{"formula": "NiPdLa4O8", "sg": "C2/m", "xc": "DFT (PBE)", "remark": "not the ground state", "volume [Å3/atom]": 15.0}
{"formula": "lithium gallium sulfide (LiGaS2)", "sg": "P-3m1", "case": "under biaxial strain of +1.5% in the (0001) plane", "xc": "DFT (PBE)", "volume [Å3/atom]": 17.2, "measured": "unstrained LiGaS2 (Pna21): volume = 19.90 Å³/atom (diffraction)"}
{"formula": "ordered Ga2.5Al0.5N2P", "sg": "Cm", "xc": "MS2", "volume [Å3/atom]": 13.7}
{"formula": "ZrTi3O8", "sg": "C222", "case": "+2.4% biaxial strain in the (010) plane", "xc": "rigid-ion Morse (force field)", "strain-induced change in total energy [meV/atom]": 13.66, "average of the two in-plane principal stresses (tension taken as positive) [GPa]": 7.337}
{"formula": "ordered Sc0.4In0.4Al0.2N", "sg": "I4mm", "xc": "DFT (PBE)", "calculated lowest direct band-gap energy E_dir [eV]": 0.569}
{"formula": "stannite SnHgCu2Se4", "xc": "TPSS", "calculated E_gap [eV]": 0.00, "measured": "band gap = 0.17 eV (tetragonal)"}
{"formula": "cotunnite-type tin(II) chloride", "sg": "Pnma", "xc": "r2SCAN+rVV10", "volume [Å3/atom]": 25.9, "measured": "volume = 26.49 Å³/atom (diffraction)"}
{"formula": "ordered VSn0.5Ge0.5", "sg": "Pmmm", "case": "pressure: 4 GPa", "xc": "DFT (PBEsol)", "volume [Å3/atom]": 15.3}
{"formula": "VLiS3", "sg": "R3c", "xc": "DFT (PBE)", "ΔHf [eV/atom]": -0.76}
{"formula": "AgKO", "sg": "P63/mmc", "xc": "SevenNet-0 (machine-learned potential)", "single-crystal elastic constant C11 [GPa]": 67.06, "single-crystal elastic constant C12 [GPa]": 79.29, "single-crystal elastic constant C13 [GPa]": 17.67, "single-crystal elastic constant C33 [GPa]": 46.06, "single-crystal elastic constant C44 [GPa]": 13.60}
{"formula": "CoNiIn2", "sg": "P4/mmm", "case": "-2.4% biaxial strain in the (001) plane", "xc": "DFT (r2SCAN)", "DOS within ~0.2 eV of EF [states/eV per atom]": 0.429, "average electron speed at the Fermi level [10⁵ m/s]": 6.007, "spin polarization near the Fermi level [%]": -18.90, "maximum local spin moment [μ_B]": 1.222}
{"formula": "SnGeTe2", "sg": "R-3m", "case": "+3.6% biaxial strain in the (0001) plane", "xc": "DFT (PBEsol)", "length of lattice vector a [Å]": 4.462, "c-axis length [Å]": 20.40, "D_calc [g/cm3]": 6.322, "average nearest-neighbour interatomic distance [Å]": 3.054, "min. Sn–1NN distance [Å]": 3.154, "longest Sn–neighbour distance in the first coordination sphere [Å]": 3.156}